DFT (r2SCAN) predicts that TlFe2Cl6 (No. 15) has an atomic volume of 31.2 Å³ per atom.
DFT (r2SCAN) predicts that Cu4Al (P213) has an atomic volume of 12.2 Å³ per atom.
r2SCAN+rVV10 predicts that NbRhP (No. 62) has an atomic volume of 14.1 Å³ per atom.
DFT (r2SCAN) predicts that Ca2SnIrO6 (No. 14) has an atomic volume of 11.9 Å³ per atom.
DFT (r2SCAN) gives LiMnN2 (No. 122) an atomic volume of 10.7 Å³ per atom.
r2SCAN+rVV10 gives inverse spinel Zn2SnO4 (No. 74) an atomic volume of 11.5 Å³ per atom.
DFT (r2SCAN) predicts that Gd3BiO3 (No. 12) has an atomic volume of 19.6 Å³ per atom.
DFT (r2SCAN) gives C15 CaAl2 an atomic volume of 21.2 Å³ per atom. Experiment gives it a volume of 21.49 Å³/atom (diffraction).